Simulation summary

Formula	Symmetry	Theory	Bulk modulus K [GPa]	observed
HfB2O5	P21/c	rVV10	223	bulk modulus 223 GPa (single crystal, synchrotron single-crystal X-ray diffraction in a diamond anvil cell)
BN	F-43m	r2SCAN, Reuss's bound at 300 K	378	bulk modulus 400 GPa (cubic)